DFT (PBEsol) run on Ga2AlBP4 [Pm, no. 6], biaxially strained by -3% in the (001) plane finished: volume per atom = 17.1 A^3/atom
PET-MAD-S 1.6 (machine-learned potential) run on SiSbAsO7 [P63], +0.8% biaxial strain in the (11-20) plane finished: volume per atom = 13.9 A^3/atom
PET-MAD-S 1.6 (machine-learned potential) run on antiperovskite Ti3AlC finished: volume per atom = 14.5 A^3/atom
rigid-ion Morse (force field) run on wurtzite ZnO [P63mc], at 5 GPa finished: volume per atom = 11.3 A^3/atom; vs lab value: ZnO (P63mc) at ambient pressure: volume = 11.90 Å³/atom (293 K, diffraction)
MACE-MPA-0 (machine-learned potential) run on VWMoSi6 [Fmm2, no. 42] finished: volume per atom = 13.3 A^3/atom
PET-OMAD-S (machine-learned potential) run on RuRh [C2], at 16 GPa finished: volume per atom = 12.8 A^3/atom
PET-OMat-S (machine-learned potential) run on ordered In0.5Ga0.5P0.5Sb0.5 [R3m, no. 160] finished: volume per atom = 28.1 A^3/atom
DFT (PBEsol) run on Hf2MoCN2 [P3m1], -1% biaxial strain in the (0001) plane finished: volume per atom = 11.0 A^3/atom
PBE+rVV10L run on fcc Pd finished: volume per atom = 15.1 A^3/atom; vs lab value: volume = 14.71 Å³/atom (diffraction)
DFT (PBE) run on VNbC2 [P-6m2, no. 187], at a pressure of 15 GPa finished: volume per atom = 10.0 A^3/atom
PET-OMAD-S (machine-learned potential) run on BaReO3 [P63mc, no. 186], biaxially strained by +1% in the (0001) plane finished: volume per atom = 15.3 A^3/atom
GFN1-xTB (tight binding) run on zinc blende GaN [F-43m, no. 216] finished: volume per atom = 12.9 A^3/atom; vs lab value: GaN (P63mc): volume = 11.52 Å³/atom (diffraction)